Crystal  Space group  System  lab value  Functional  Remark  Result
ordered AlAs0.5Sb0.5  #122  +2.4% biaxial strain in the (001) plane  -  GGA-PBEsol  without LO-TO splitting  top zone-centre optical mode 344 cm-1
Sr2Cu2MgO2Se2  I4/mmm  -  -  r²SCAN+rVV10  -  electron effective mass m* 0.23 m_0
TaW3  #10  -  -  MACE-MPA-0 (machine-learned potential)  -  frequency of the lowest Γ-point optical mode (negative values denote imaginary frequencies) 137.4 cm-1
DyTi2Co2  #139  -  -  BEEF-vdW  doubtful: it includes the strain energy of another functional's geometry  formation energy from the elements -0.2 eV atom⁻¹
K2GeBr4  #12  -  -  HSE  -  volume 33 Å³/atom
PtPd2  #63  -1.5% uniaxial strain along [001]  -  GGA-PBEsol  without LO-TO splitting  top zone-centre optical mode 226 cm-1
LiTaRuSi  F-43m  -  -  GGA-PBEsol  -  hole effective mass (harmonic mean over directions) 0.610 m_0; Hill shear modulus 98.60 GPa; Young's modulus (Voigt–Reuss–Hill average) 254.4 GPa; stiffness matrix element C11 281.2 GPa; stiffness matrix element C12 162.4 GPa
P2O2Te  I4/mmm  -  -  GGA-PBEsol  -  formation energy from the elements -0.3 eV atom⁻¹
TiWPtAl3  #38  -3% uniaxial strain along [010], other dimensions held  -  r²SCAN  -  electronic density of states near the Fermi level (within about 0.2 eV) 0.261 states/eV per atom; strain energy Es 11.15 meV per atom; uniaxial stress σ (positive in tension) -8.223 GPa
TaMo5  #65  at 5 GPa  -  GGA-PBEsol  -  frequency of the lowest Γ-point optical mode (negative values denote imaginary frequencies) 166.6 cm-1
BaHfAs2  #166  -  -  GGA-PBEsol  -  volume 26 Å³/atom
CuInSn  #129  -  -  vdW-DF3-opt1  -  electronic density of states near the Fermi level (within about 0.2 eV) 0.390 states/eV per atom
2H-niobium(IV) selenide  -  +4.5% biaxial strain in the (0001) plane  -  r²SCAN+rVV10  -  electronic density of states near the Fermi level (within about 0.2 eV) 1.078 states/eV per atom; strain energy Es 50.53 meV per atom; ⟨σ∥⟩ (tension positive) 7.390 GPa
Al4ZrTiO10  #38  -  -  MACE-MPA-0 (machine-learned potential)  -  bulk modulus B0 163 GPa
NdGeBi  #63  -  -  PBEsol+SOC  -  total magnetic moment per atom 1.1 μB/atom
In2Al5As6P  #160  -  -  PET-OMAD-S (machine-learned potential)  -  Hill shear modulus 32.38 GPa; Young's modulus (Voigt–Reuss–Hill average) 83.13 GPa; stiffness matrix element C11 113.8 GPa; stiffness matrix element C12 42.24 GPa; stiffness matrix element C13 34.88 GPa; stiffness matrix element C33 124.6 GPa
scheelite-type calcium molybdenum oxide  #88  -  band gap 4.5 eV (tetragonal scheelite, single crystal, optical absorption)  RS-DDH  -  computed VBM–CBM gap 5.8 eV
WHfMoO6  #1  -  -  r²SCANh  not the ground state  total magnetic moment per atom 0.2 μB/atom
AgZn2InO4  #121  -1% uniaxial strain along [110]  -  GGA-PBEsol  -  volume 14 Å³/atom
α-O  C2/m  at 4.5 GPa  -  DFT-LDA  -  frequency of the lowest Γ-point optical mode (negative values denote imaginary frequencies) 213.7 cm-1
Ti3Nb3Ir2  #155  -  -  GGA-PBEsol  -  bulk modulus B0 213 GPa
Hg2Mg4SeTe5  #156  -0.8% uniaxial strain along [11-20]  -  GGA-PBEsol  -  strain energy Es 0.184 meV per atom; uniaxial stress σ (positive in tension) -0.241 GPa
ordered Ba0.75Sr0.25  #187  -  -  GGA-PBEsol  -  frequency of the lowest Γ-point optical mode (negative values denote imaginary frequencies) 23.45 cm-1
ordered Ga0.5Al0.5N  #160  -1% biaxial strain in the (0001) plane  -  GGA-PBEsol  -  frequency of the lowest Γ-point optical mode (negative values denote imaginary frequencies) 174.2 cm-1; lattice thermal conductivity (κxx + κyy + κzz)/3 at 300 K 156.8 W m-1 K-1; 300 K lattice thermal conductivity (LTC) transverse to the c axis 177.4 W m-1 K-1; c-axis κ_lat at 300 K 115.4 W m-1 K-1; κl,avg (300 K, no isotope scattering) 172.4 W m-1 K-1
ScAg2Ga2  #139  -  -  revTPSS  -  formation energy from the elements -0.3 eV atom⁻¹
In2Ga2AlN5  #119  -  -  GGA-PBEsol  doubtful  direction-averaged optical dielectric constant 6.883; lattice thermal conductivity (κxx + κyy + κzz)/3 at 300 K 74.76 W m-1 K-1; 300 K lattice thermal conductivity (LTC) transverse to the c axis 90.31 W m-1 K-1; κl,avg (300 K, no isotope scattering) 78.36 W m-1 K-1; n_avg (long-wavelength limit, mean over directions) 2.623
Fe4Ir  I4/m  +3% uniaxial strain along [110], other dimensions held  -  r²SCAN  -  computed VBM–CBM gap 0.0 eV
Mo2Ru3Ni  #187  -  -  HSEsol  -  frequency of the lowest Γ-point optical mode (negative values denote imaginary frequencies) 59.53 cm-1
Sc2CdSe4  #227  -  -  DFT-LDA  -  volume 24 Å³/atom
V2ZnPd5  #139  -  -  WC  -  electronic density of states near the Fermi level (within about 0.2 eV) 1.090 states/eV per atom; spin polarization near the Fermi level 92.09 %; largest atomic spin magnetic moment 1.878 μ_B
hexagonal chromium disilicide  -  +3% uniaxial strain along [11-20]  unstrained CrSi2 (P6222): smallest direct gap 0.67 eV (optical absorption)  GW (G0W0@HSE06)  -  computed direct band gap 0.981 eV
C2HgN2  I-42d  at 2 GPa  -  r²SCAN+D3(BJ)  -  frequency of the lowest Γ-point optical mode (negative values denote imaginary frequencies) 39.33 cm-1